- Au3PTe2S2 (Pc, no. 7), fixed Ag3PTe2S2 cell: DFT-HSE06 computed lowest direct bandgap 1.099 eV
- TiFe4In (F-43m, no. 216), +2.4% equibiaxial strain in (111), other strain components zero: MACE-MPA-0 (machine-learned potential) energy relative to the unstrained structure 16.28 meV atom⁻¹, mean biaxial stress (tension positive) 7.680 GPa
- CdNi5 (P-62m, no. 189): DFT-PBEsol formation enthalpy 0.1 eV per atom
- PbCd4S3Se2 (C2/m, no. 12): DFT-HSE06 computed lowest direct bandgap 1.895 eV
- Sr2MgTe3 (P-3m1, no. 164): DFT-r2SCAN θ_D from the mean sound velocity 216.5 K
- Y2Mn2Ga2B (C2/m, no. 12), (100) biaxial strain, ε = +0.5%: AM05 density of states within about 0.2 eV of the Fermi energy 0.632 states/eV per atom
- Hf2RuPdBi2 (I-42d, no. 122): DFT-HSE06 (remark: doubtful: two programs disagree under PBEsol) computed lowest direct bandgap 0.690 eV
- Sc2Al (P63/mmc), -0.5% biaxial strain in the (10-10) plane: DFT-r2SCAN V/N 21 A^3/atom
- MgSnCSe (Amm2, no. 38): DFT-r2SCAN V/N 21 A^3/atom
- B2 RhMn: DFT (LDA) V/N 13 A^3/atom [experimental value: volume 14.20 Å³/atom (diffraction)]
- Mo2PtCo5 (Amm2, no. 38): revTPSS (remark: doubtful: it includes the strain energy of another functional's geometry) formation enthalpy -0.1 eV per atom
- LaPtPd2Ga2 (Cmmm, no. 65), (010) biaxial strain, ε = -2.4%: DFT-r2SCAN density of states within about 0.2 eV of the Fermi energy 0.471 states/eV per atom, energy relative to the unstrained structure 17.84 meV atom⁻¹, mean biaxial stress (tension positive) -6.620 GPa
- LiCu2SbSe4 (I-42m): r2SCANh computed bandgap energy 0.7 eV
- HfTiFe3As2 (R3m, no. 160): vdW-DF3-opt2 V/N 13 A^3/atom
- Pt5GeP (P4/mmm, no. 123): DFT-PBEsol minimum optical phonon frequency ω_min at the Γ point (imaginary modes negative) 44.83 1/cm
- ordered Hf0.5Zr0.5TiAs (I4mm, no. 107): DFT-r2SCAN a 3.768 Å, c-axis lattice parameter 14.77 Å, calculated density 8.164 g/cc, average nearest-neighbour interatomic distance 2.705 Å